Simulation summary

Compound & Symmetry & Case & Method & Result & experiment \\
\hline
H$_3$C–Si–O–Si–F surface dimer under −2% strain & - & - & PBE & strain and crowding energy 0.20 eV per dimer; ionisation energy 4.72 eV & - \\
CsBa2Au5Sn & P3m1 & (0001) surface, another cut & PBE & surface energy 0.34 J/m2 & - \\
AlPO$_4$ with the LAU topology at 380 K and 3 bar & - & - & PBE-D3(BJ) & energy above the quartz form 11.3 kJ/mol per T & - \\
MoS2: monolayer MoS2 with 1 C and 1 H added, and 3 S removed, structure 6b48bc & - & - & our DFT code (PBEsol) & energy from the start 0.38 eV & - \\
cubic CuNiY$_2$ & Fm$\bar{3}$m & - & r2SCAN & density 6.26 g/cm³; energy above competing phases 49 meV/atom; cohesive energy 4.46 eV/atom; states at Fermi level 0.75 per eV per atom & - \\
rhombohedral NbTaC$_2$ & R$\bar{3}$m & - & r2SCAN & density 11.06 g/cm³; energy above competing phases 18 meV/atom; cohesive energy 8.07 eV/atom; states at Fermi level 0.33 per eV per atom & - \\
MoPt2-type Pt$_2$V & - & (001) surface plane & PBE & surface energy 2.22 J/m2 & - \\
trigonal AlBe$_4$LiN$_4$ & P$\bar{3}$m1 & - & r2SCAN & density 2.88 g/cm³; cohesive energy 5.13 eV/atom & - \\
Si: silicon with 2 Sb added and 1 Si removed, in charge state +1, structure 0e260f & - & - & our DFT code (PBEsol) & energy from the start -0.11 eV & - \\
Cs2SiS3 & C2/m & interstitial H & r²SCAN+rVV10, against HSE06's band edges & interstitial hydrogen's donor level below the conduction-band bottom 2.19 eV; defect's acceptor level, above the valence-band top 1.87 eV; defect's deepest level, from the nearer band edge 1.87 eV & - \\
BAs, doped with 10^18.65 cm⁻³ Be, grown at 900 °C with anion share 0.24 & - & - & HSE (25% exact exchange, 33% in cubic BN) & acceptor level 0.0488 eV & - \\
orthorhombic BiRhLi & Pnma & - & r²SCAN+rVV10 & formation energy -0.31 eV/atom & - \\
orthorhombic PdY$_2$La & Pnma & - & r2SCAN & net magnetic moment 0.23 μB/atom & - \\
trigonal MgLiCl$_3$ & P$\bar{3}$1m & (0001) surface plane & band alignment in G0W0 (on r²SCAN's bands) & ionisation energy by G0W0 8.41 eV; electron affinity by G0W0 at the most stable face -0.21 eV & - \\
trigonal Na$_2$Al$_2$O$_7$B$_2$ & P$\bar{3}$1c & - & r2SCAN & net magnetic moment 0.00 μB/atom & - \\
Na3YBr6 & C2/m & - & r²SCAN+rVV10 & bulk modulus 15 GPa & - \\
Cu2O, doped with 10^17.1 cm⁻³ N, grown at 1100 °C with anion share 0.62 & - & - & VASP (PBEsol with hybrid band edges) & acceptor level 0.512 eV; log10 of the compensating charge per cm³ 19.7 & - \\
trigonal Ni$_{26}$Co$_5$Si$_{12}$ & P321 & (0001) surface plane & learned potential, on a structure that it relaxed and DFT didn't & adsorption energy of C by a learned potential, on a structure that it relaxed and DFT didn't 2.27 eV; adsorption energy of O by a learned potential, on a structure that it relaxed and DFT didn't 0.12 eV; adsorption energy of C less that of O by a learned potential, on a structure that it relaxed and DFT didn't 2.15 eV & - \\
Ruddlesden-Popper Ba2SnO4 & I4/mmm & - & r2SCAN & volume 16.4 Å³/atom & volume = 16.17 Å³/atom (diffraction) \\
tetragonal Be$_4$KP$_3$ & P4/mmm & - & r²SCAN+rVV10 & formation energy -0.48 eV/atom & - \\
monoclinic Pb$_3$P$_2$O$_8$ & C2/c & - & r2SCAN & hole mass in the heaviest direction 3.94 mₑ; holes' distance to the next band at their edge 0.26 eV; electrons' least distance to the next band, among the states near their edge 0.07 eV; holes' least distance to the next band, among the states near their edge 0.01 eV; distance from the electrons' edge to the other spin's 0.00 eV; distance from the holes' edge to the other spin's 0.00 eV & - \\
orthorhombic Cd$_4$Te$_3$Se & Pmm2 & - & r²SCAN+rVV10 & calculated band gap 0.98 eV & - \\
rhombohedral Cd$_2$SrBr$_6$ & R$\bar{3}$ & - & rev-vdW-DF2 & calculated band gap 2.84 eV & - \\
NaHf4P5 & R-3m & - & r2SCAN & formation energy -1.22 eV/atom & - \\
monoclinic PtRh$_2$RuV$_4$ & Pm & - & r2SCAN & net magnetic moment 0.01 μB/atom & - \\
NaPF6 & Fm-3m & - & r2SCAN & density 2.39 g/cm³; energy above competing phases 8 meV/atom; cohesive energy 4.17 eV/atom & density = 2.505 g/cm³ (cubic) \\
MnCuAs & Pnma & - & r2SCAN & formation energy -0.25 eV/atom & - \\
hexagonal Ca$_2$H$_3$Br & P6$_3$/mmc & - & r2SCAN & net magnetic moment 0.00 μB/atom & - \\
rhombohedral Li$_2$GeTeO$_6$ & R3 & - & r2SCAN & density 5.50 g/cm³; cohesive energy 4.32 eV/atom & - \\
orthorhombic WMgPb$_2$O$_6$ & Pnma & - & r2SCAN & volume 13.1 Å³/atom & volume = 12.90 Å³/atom (diffraction) \\
ThNi$_2$H$_2$ (10-11) & P6/mmm & non-spin-polarized & r²SCAN+rVV10 & work function 3.72 eV & - \\
hP16-WB$_3$ & - & (0001) surface plane & r2SCAN & surface energy 4.13 J/m2 & - \\